Calculated properties

[PBEsol+SOC] PdNi₂In (space group P4/mmm): density of states within about 0.2 eV of the Fermi level = 1.023 states/eV per atom, largest spin moment on one atom = 0.271 μB, largest orbital moment on one atom, in size = 0.026 μB
[MS2] NiSn2 (space group I4/mcm): density of states within about 0.2 eV of the Fermi level = 0.445 states/eV per atom
[SevenNet-l3i5 (machine-learned potential)] SrLa2HfO6 (space group R-3): elastic constant C44 = 45.71 GPa, Poisson's ratio (Hill average) = 0.268, longitudinal speed of sound in a polycrystal = 5.005 km/s, transverse speed of sound in a polycrystal = 2.816 km/s, elastic Debye temperature = 368.1 K
[GGA-PBEsol] TiPt₂Al₄ (space group R3̄m), +1.5% (112̄0) biaxial strain: net moment = 0.10 μB/atom
[GGA-PBEsol] MnIrCoAl (space group P4/nmm): density of states within about 0.2 eV of the Fermi level = 0.660 states/eV per atom, spin polarisation near the Fermi level = 85.66 %, shear modulus (Hill average) = 97.50 GPa, Young's modulus (Hill average) = 255.5 GPa, elastic constant C11 = 388.9 GPa, elastic constant C12 = 105.7 GPa
[HSE] pyrochlore La₂Zr₂O₇, +1.2% (111) biaxial strain: lattice constant a = 10.84 Å, density = 5.971 g/cm³, mean distance to the nearest neighbour = 2.166 Å, shortest distance from La to its first shell of neighbours = 2.330 Å, longest distance from La to its first shell of neighbours = 2.672 Å, strain normal to the (111) plane = -0.854 %; vs observed: unstrained La2Zr2O7 (Fd-3m): a = 10.795 Å (powder XRD at ambient conditions); unstrained La2Zr2O7 (pyrochlore, Fd-3m): density = 6.0941 g/cm³ (ceramic, theoretical density from XRD cell, X-ray lattice parameter)
[GGA-PBEsol] NiAs-type ScTe (space group P6₃/mmc), shear strain of +1.5% between the [11̄00] and [112̄0] directions: density of states within about 0.2 eV of the Fermi level = 0.792 states/eV per atom, energy relative to the unstrained cell = 0.566 meV/atom, shear stress = 0.476 GPa
[PBEsol+DMFT] SrNiPdSi (space group P3̄m1): largest lasting moment of a d shell in the paramagnet = 0.055 μB, largest instantaneous moment of a d shell = 0.948 μB, mass enhancement of the quasiparticles = 1.136
[TM] Sr₃ZnO₄ (space group Pm3̄m) (remark: doubtful: the gap is so narrow that the bands may be crossed or inverted): computed smallest direct gap = 0.030 eV
[CHGNet 0.3.0 (machine-learned potential)] Ba₂LaTaO₆ (space group C2/m), ε_[100] = -1%, uniaxial: volume = 16.5 Å³/atom
[r2SCAN-L] TiFe₃Cd₂ (space group P4/mmm), in the TiFe₃Al₂ lattice: density of states within about 0.2 eV of the Fermi level = 0.598 states/eV per atom, spin polarisation near the Fermi level = -39.18 %, largest spin moment on one atom = 2.254 μB
[PET-MAD-S 1.6 (machine-learned potential)] AlB4N3As2 (space group R3m): bulk modulus = 188 GPa
[r2SCAN+SOC] Hf₆CN₂ (space group P3̄1m), (101̄0) in-plane biaxial strain of -1.5%, no out-of-plane cell relaxation: density of states within about 0.2 eV of the Fermi level = 0.786 states/eV per atom, energy relative to the unstrained cell = 10.15 meV/atom, mean in-plane stress, positive in tension = -7.076 GPa
[LDA (VWN)] GaVO₄ (space group Cmmm): hole mass (harmonic mean over directions) = 1.804 m_e
[GGA-PBEsol] BaYCu₂Si₂ (space group P3̄m1): computed band gap = 0.00 eV
[optB86b-vdW] Mg4CdZnS6 (space group P2/m), at 8 GPa: mean electron mass = 0.31 m_e